GLLB-SC gives Mo2S3Se [P21/m] (+2.4% biaxial strain in the (001) plane) a computed band-gap energy of 0.79 eV. Measurements on Mo2S3Se (alloy, P63/mmc) find an optical gap of 1.79 eV (1 layer, photoluminescence). DFT (r2SCAN) predicts that tetragonal HfNb2N3 [I4/mmm, #139] (+0.5% biaxial strain parallel to (110)) has a computed band-gap energy of 0.00 eV. PBE0 predicts that cubic ZrPtSi [F-43m, #216] (at the lattice parameters of TiPtSi) has a computed band-gap energy of 2.89 eV. PBE0@PBE predicts that tetragonal Hf2SnSiO8 [I-4m2, #119] (+2% biaxial strain parallel to (001)) has a computed band-gap energy of 6.04 eV. hybrid DFT (HSE06) gives hexagonal K4PCl [P-6m2, #187] a computed band-gap energy of 0.96 eV. mBJ gives rhombohedral ScBi2FeO6 [R3, #146] (+3% biaxial strain parallel to (0001)) a computed band-gap energy of 2.32 eV. LAK predicts that trigonal AlBNSb [P3m1, #156] has a computed band-gap energy of 0.00 eV. GW (G₀W₀@PBE) predicts that trigonal ScYAl2O6 [P-3m1, #164] has a computed band-gap energy of 5.61 eV. DFT-PBE predicts that monoclinic GeSiO4 [C2, #5] (-0.75% biaxial strain parallel to (001)) has a computed band-gap energy of 4.17 eV. DFT (r2SCAN) predicts that cesium silver indium chloride double perovskite has a computed band-gap energy of 1.56 eV. GW (G₀W₀@PBE) predicts that cubic perovskite cesium calcium fluoride (+1.12% [110]/[001] shear strain) has a computed band-gap energy of 10.50 eV. DFT (r2SCAN) predicts that orthorhombic Ga2AlAs3 [Imm2, #44] (-1.5% biaxial strain parallel to (001)) has a computed band-gap energy of 1.54 eV. r2SCANh predicts that cubic lead metastannate [Pm-3m, #221] (at the lattice parameters of PbTiO3) has a computed band-gap energy of 4.15 eV. Measurements on unstrained PbSnO3 (Fd-3m) find a band gap of 2.8 eV (powder, UV-vis diffuse reflectance). rev-vdW-DF2 gives SiS2-type beryllium chloride (ε_[001] = +4.5%, uniaxial) a computed band-gap energy of 6.20 eV. GW (G₀W₀@PBE) gives MgCdZnO3 [P3m1] (-1% biaxial strain in the (11-20) plane) a computed band-gap energy of 2.43 eV. DFT-PBEsol gives a sheet of SnS2 a computed band-gap energy of 1.53 eV. AM05 gives tetragonal Sr2ZrSnO6 [P4/mmm, #123] a computed band-gap energy of 2.20 eV. PBE+D3 gives tetragonal CuSn2ZnO4 [P4mm, #99] a computed band-gap energy of 0.00 eV. HSE06@PBE predicts that monoclinic Na3Li3CdBr8 [C2/m, #12] has a computed band-gap energy of 4.50 eV. DFT (r2SCAN) gives orthorhombic PdPtSeTe [Pmm2, #25] (at the lattice parameters of PdPtSTe) a computed band-gap energy of 0.00 eV. r2SCAN+rVV10 predicts that trigonal Ge2BiGaTe5 [P3m1, #156] (ε_[1-100] = +2%, uniaxial) has a computed band-gap energy of 0.00 eV. hybrid DFT (HSE06) predicts that GaAlB2N4 [Pmm2] has a computed band-gap energy of 3.78 eV. B3PW91 gives cubic Al4AsP3 [P-43m, #215] a computed band-gap energy of 2.51 eV. DFT (LDA) gives rhombohedral Si2CGe [R3m, #160] (ε_[0001] = -1.5%, uniaxial) a computed band-gap energy of 0.00 eV.